Computed values

Nb4ZnC2As [P-6m2, hexagonal]
functional: BEEF-vdW
density of states N(E) averaged over approximately E_F ± 0.2 eV: 0.368 states/eV per atom

B11 TiAu [P4/nmm], +0.8% uniaxial strain along [001]
functional: SCAN
atomic volume: 16.5 Å3/atom
measured: unstrained TiAu (Pm-3m): volume 17.23 Å³/atom (diffraction)

Nb2Ru7Co [P3m1, trigonal]
functional: PET-OMat-S (machine-learned potential)
arithmetic mean of the Voigt and Reuss shear moduli: 100.7 GPa
Hill-averaged Young's modulus: 265.0 GPa
elastic modulus C11: 397.6 GPa
elastic modulus C12: 177.4 GPa
elastic modulus C13: 146.6 GPa
elastic modulus C33: 424.0 GPa

Ta3W2Mo4 [P-3m1, trigonal]
functional: DFT-HSE06
atomic volume: 16.2 Å3/atom